CuCrTiS4 (Ima2) | PBEsol | density: 4.103 g/cm³ | mean distance to the nearest neighbour: 2.265 Å | lattice constant a: 7.039 Å | lattice constant b: 9.770 Å | lattice constant c: 6.865 Å | mean distance from the S site to its 4 nearest neighbours: 2.356 Å; vs expt.: CuCrTiS4 (spinel, Fd-3m): density = 3.93 g/cm³ (X-ray density)
Cd$_5$HgZn$_2$Se$_8$ (P3m1) | PBE | volume: 28.4 Å³/atom
Ga2AlAs2Sb (P3m1) | SevenNet-0 (machine-learned potential) | energy of formation: -0.31 eV/atom
TiGe$_2$ (titanium digermanide) (I4/mmm) | WC | density of states within about 0.2 eV of the Fermi level: 0.650 states/eV per atom | mean Fermi velocity: 4.426 10⁵ m/s
ScIn2GaO6 (R3), -2.4% biaxial strain in the (0001) plane | r2SCAN+D3(BJ) | energy relative to the unstrained cell: 15.88 meV/atom | mean in-plane stress, positive in tension: -9.358 GPa
Ga$_2$BP$_3$ (P3m1) | r2SCAN | hole mass (harmonic mean over directions): 0.243 m_e | shear modulus (Hill average): 66.85 GPa | Young's modulus (Hill average): 165.2 GPa | elastic constant C11: 186.6 GPa | elastic constant C12: 58.12 GPa
Mn$_2$CoO$_3$ (Immm) | PBEsol | density of states within about 0.2 eV of the Fermi level: 0.551 states/eV per atom | spin polarisation near the Fermi level: 6.43 % | largest spin moment on one atom: 4.050 μB
IrCo$_3$ (Pm$\bar{3}$m) | PBEsol (remark: doubtful) | lowest optical phonon at the zone centre (negative if imaginary): 144.1 cm⁻¹
BaSnO$_3$ (barium metastannate) (Imma), +1.6% uniaxial strain parallel to [001] | rigid-ion Morse (force field) (remark: doubtful) | volume: 14.2 Å³/atom; vs expt.: unstrained BaSnO3 (Pm-3m): volume = 13.87 Å³/atom (diffraction)
In$_4$Se$_3$S (P3m1), +0.5% uniaxial strain parallel to [1$\bar{1}$00] | PBE+D3(BJ) | mean transverse strain: -0.140 %
LuGaAl$_2$O$_6$ (R3) | PBE | volume: 10.2 Å³/atom
In3Ga2AlAs6 (Cm) | PBEsol | volume: 25.4 Å³/atom